Calculated properties

Within PBEsol, Ga3 N7 Sc4 (space group R3m, No. 160) is found to have a bulk modulus of 217 GPa.
Within PBEsol, Ca4 Mg1 (space group I4/m, No. 87) is found to have a bulk modulus of 20 GPa.
Al2 Mg1 Se4 (space group P4̄2m, No. 111) was studied in PBEsol, where its bulk modulus equals 41 GPa.
Al1 Ga1 O3 (space group R3̄, No. 148) was studied in r2SCAN, where its bulk modulus equals 246 GPa.
Within PBEsol, ordered In₀.₅Al₀.₅P₀.₇₅Sb₀.₂₅ (space group R3m, No. 160) is found to have a bulk modulus of 66 GPa.
Cu1 Ni2 Zn5 (space group I4/mmm, No. 139) was studied in MACE-MPA-0 (machine-learned potential), where its bulk modulus equals 117 GPa.
Within PBEsol, Se2 Sn7 Te5 (space group C2/m, No. 12) is found to have a bulk modulus of 48 GPa.
Within PET-OMat-S (machine-learned potential), MoCu6Al (space group P4/mmm) is found to have a bulk modulus of 144 GPa.
Al1 O3 Y1 (space group P3m1, No. 156) was studied in PBEsol, where its bulk modulus equals 99 GPa. Measurements on Al1 O3 Y1 (Pnma) find a bulk modulus of 192 GPa (isothermal equation of state from diffraction to 8.8 GPa).
Within PBEsol, rock-salt GaTe is found to have a bulk modulus of 57 GPa. Experimentally, GaTe (C2/m) has a bulk modulus of 36.1 GPa (high-pressure diffraction).
Within PBEsol, Cl1 Cs3 F2 (space group P3̄m1, No. 164) is found to have a bulk modulus of 21 GPa.
In2 Mg1 Sr1 (space group Fm3̄m, No. 225) was studied in MACE-MPA-0 (machine-learned potential), where its bulk modulus equals 31 GPa.
Y4ZrSc3P4 (space group C2/m) was studied in PBEsol, where its bulk modulus equals 95 GPa.
Cd2 P1 Pb1 Sb3 Sn1 (space group P1, No. 1) was studied in PET-OMat-S (machine-learned potential), where its bulk modulus equals 37 GPa.
Within HSEsol, La1 Ru1 (space group P6₃/mmc, No. 194) is found to have a bulk modulus of 98 GPa.
Sr3CaZn2 (space group P4/mmm) was studied in PBEsol, where its bulk modulus equals 22 GPa.
Within PET-OMAD-S (machine-learned potential), Y2ZrScP2 (space group Immm) is found to have a bulk modulus of 91 GPa.
Ta2WMoN4 (space group Amm2) was studied in PBEsol, where its bulk modulus equals 374 GPa.
Ta4GaZnC2 (space group P-6m2) was studied in PET-OMat-S (machine-learned potential), where its bulk modulus equals 171 GPa.
Ag4 Cu1 Pd1 (space group Pmmm, No. 47) was studied in PBEsol, where its bulk modulus equals 138 GPa.
Ca1 F6 Na1 Y1 (space group P3, No. 143) was studied in HSE06, where its bulk modulus equals 83 GPa.
Within PBEsol, ordered Sc₀.₂₅Ga₀.₂₅Al₀.₅N (space group Cmmm, No. 65) is found to have a bulk modulus of 240 GPa.
Within PET-MAD-S 1.6 (machine-learned potential), In1 Y2 Zn6 (space group P3̄m1, No. 164) is found to have a bulk modulus of 71 GPa.
Within SevenNet-l3i5 (machine-learned potential), ordered Y₂Zr₀.₅Ti₀.₅Zn₃ (space group C2/m, No. 12) is found to have a bulk modulus of 72 GPa.
Within PBEsol, BaRhGa (space group P4/nmm) is found to have a bulk modulus of 28 GPa.
Within PBEsol, C6 Mo1 Nb1 W4 (space group P6̄m2, No. 187) is found to have a bulk modulus of 379 GPa.
Within HSE06, Ni2 Pd2 V1 (space group C2/m, No. 12) is found to have a bulk modulus of 196 GPa.
Zr2Co (space group I4/mmm) was studied in EAM (force field), where its bulk modulus equals 121 GPa. In the lab, Zr2Co (tetragonal CuAl2-type, I4/mcm) shows a bulk modulus of 100 GPa (303 K, high-pressure synchrotron XRD).
Bi3 Ca2 Pt1 (space group R32, No. 155) was studied in PBEsol, where its bulk modulus equals 48 GPa.
Within MACE-MPA-0 (machine-learned potential), Cs2Li4AsSb (space group Pmm2) is found to have a bulk modulus of 20 GPa.
Within PET-OMAD-S (machine-learned potential), zircon-type YVO₄ is found to have a bulk modulus of 133 GPa. When it is measured, the bulk modulus is 138 GPa.
Within PET-OMAD-S (machine-learned potential), As4 Cd1 Ge1 In2 (space group I4̄2m, No. 121) is found to have a bulk modulus of 56 GPa.